Calculations on Mn substituting for Ti (MnTi) in TiZnIn2 [#123] (x_Mn = 12.5%) with DFT-PBEsol yield a density of states within about 0.4 eV of the Fermi energy of 0.434 states/eV per atom, a degree of spin polarisation around E_F of 6.44 % and a highest spin magnetic moment among all atomic sites of 3.445 μB.

With DFT-HSE06, we obtain for the (10-10) surface of Pt3Cu2 [P-3m1] (9.4 Å film) a theoretical band gap E_g of 0.00 eV.

With HSE12s, we obtain for Au substituting for Pt (AuPt) in MgLaPtGe2 [#119] (1-in-5 replacement) a density of states within about 0.4 eV of the Fermi energy of 0.184 states/eV per atom.

With DFT-HSE06, we obtain for TiPt3(100) [#139] (film thickness 7.8 Å) (remark: doubtful: it includes the strain energy of another functional's geometry) a surface energy per unit area of 2.46 J/m².

Calculations on TiVAs(100) [#129] (film thickness 8.9 Å) with MS0 (remark: doubtful: it includes the strain energy of another functional's geometry) yield a surface energy per unit area of 2.15 J/m².

Calculations on S substituting for Se in CuAlSeTe [I212121] (1 in 8) with DFT-PBEsol yield a theoretical widest gap in the density of states around E_F of 0.705 eV and a theoretical gap between the highest occupied and lowest unoccupied levels of 0.705 eV.

With DFT-r2SCAN, we obtain for the (001) surface of MgAl2GeO6 [C2/c] (10.0 Å film) an electron affinity (EA) of 4.06 eV.

Calculations on a neutral Xe interstitial defect (Xe_i) in alpha-Bi2SeO5 [#39] (32-atom cell, μ_i = μ_i(pure element)) with PBEsol+D3 (remark: doubtful: it includes the strain energy of another functional's geometry) yield a formation energy E_f of 2.92 eV.

Calculations on Sn2SSe3 [#2] with HSE06+D3 yield an atomic volume of 26.4 Å³ per atom.

With WC, we obtain for Sb substituting for Si in Sn2GeSi [P-6m2] (1 in 8) (remark: doubtful: it includes the strain energy of another functional's geometry) a substitutional energy of 0.32 eV.

Calculations on IrPt8(100) [#139] (film thickness 8.3 Å) with vdW-DF-cx yield a density of states within about 0.2 eV of the Fermi energy of 1.978 states/eV per atom.

Calculations on TaNi3(0001) [#166] (film thickness 6.4 Å) with SCAN+rVV10 yield a density of states within about 0.2 eV of the Fermi energy of 0.646 states/eV per atom.

Measurements on Bi2Te3 (R-3m) find a volume of 33.95 Å³/atom (diffraction). Calculations on bismuth telluride (Bi2Te3) [#8] with rVV10 yield an atomic volume of 36.6 Å³ per atom.

With r2SCAN+D3(BJ)-ATM, we obtain for Ti4Mo(100) [#87] (film thickness 10.7 Å) an electron work function of 3.75 eV.

With DFT (LDA), we obtain for Ti3WZn2 [#123] a density of states within about 0.4 eV of the Fermi energy of 0.910 states/eV per atom.

Calculations on Ti2NbIn(110) [#123] (film thickness 9.4 Å) with DFT-PBEsol yield an electron work function of 4.49 eV.

With r2SCAN+rVV10, we obtain for neutral antisite Zr on the Se sublattice (ZrSe) (next to 3 Li and 3 Mn) in LiZrMn2Se6 [#164] (30-atom cell, μ_i = μ_i(pure element)) a formation energy E_f of 2.57 eV.

Calculations on the neutral Zn self-interstitial (Zn_i) in Ba2AgZn3 [#69] (24-site supercell) with DFT-HSE06 yield a density of states within about 0.4 eV of the Fermi energy of 0.613 states/eV per atom.

With DFT-HSE06, we obtain for ZrMoO4(110) [#141] (film thickness 7.0 Å) (remark: doubtful: two programs disagree under PBEsol) a magnetization M of 0.33 μB/atom.

With DFT-PBEsol, we obtain for Hf4MnRh3(110) [#123] (film thickness 6.8 Å) a surface energy per unit area of 2.02 J/m².

Calculations on La3ScZn4 [#123] with DFT-r2SCAN yield a density of states within about 0.2 eV of the Fermi energy of 1.040 states/eV per atom.

With r2SCAN+rVV10, we obtain for CdHg2S3(100) [#44] (film thickness 12.4 Å) a theoretical band gap E_g of 1.02 eV.

With DFT-r2SCAN, we obtain for SrCuS2(001) [#63] (film thickness 6.8 Å) a theoretical band gap E_g of 0.00 eV.

With DFT-r2SCAN, we obtain for Ta substituting for Zr (TaZr) in ZrNbCu2Si4 [#99] (1-in-4 replacement) a unit cell dimension a of 3.610 Å, a c of 8.888 Å, an average distance from the dopant site to its 12 nearest neighbors of 2.815 Å and a per-atom volume change ΔV/V_0 of -1.440 %.

With DFT-HSE06, we obtain for Pb substituting for Sn in Ca2SnO4 [Imma] (1 in 4) a substitutional energy of 2.63 eV.

Calculations on Ni substituting for Pd (next to 6 Sn and 3 Y) in YPdSn [P31m] (1 in 9) with DFT-r2SCAN yield a unit cell dimension a of 7.482 Å, a c of 3.987 Å, an average distance from the dopant site to its 9 nearest neighbors of 2.813 Å and a per-atom volume change ΔV/V_0 of -1.099 %.

Calculations on La3AuAl3Si2(10-10) [#189] (film thickness 12.5 Å) with DFT-PBEsol yield a density of states within about 0.2 eV of the Fermi energy of 0.481 states/eV per atom.

Calculations on neutral antisite As on the S sublattice (AsS) (site 1 of 2) in Sc8As4S3 [#12] (30-site supercell) with DFT-HSE06 yield a density of states within about 0.4 eV of the Fermi energy of 0.323 states/eV per atom.

With DFT-PBEsol, we obtain for Sc3Se2S(100) [#71] (film thickness 9.4 Å) a density of states within about 0.2 eV of the Fermi energy of 0.683 states/eV per atom.

With EAM (force field), we obtain for Ta2Fe3Co [#194] (remark: without LO-TO splitting) a highest-frequency Γ mode without LO–TO splitting of 428 cm⁻¹.

With DFT-r2SCAN, we obtain for a neutral missing Se atom (VSe) (site 3 of 3) in a sheet of Zr2Se3Te (24-site supercell) a thickness t measured between outermost atomic centres of 3.569 Å, an average displacement of first-nearest-neighbor atoms away from the defect site of 0.394 Å and a max. displacement of host atoms of 0.409 Å.

With DFT-r2SCAN, we obtain for Cr substituting for In (CrIn) (6-fold site) in In3S4 [#141] (1-in-12 replacement) a density of states within about 0.4 eV of the Fermi energy of 0.223 states/eV per atom, a degree of spin polarisation around E_F of -2.08 %, a total spin magnetic moment of the cell of 3.136 μB and a highest spin magnetic moment among all atomic sites of 3.034 μB.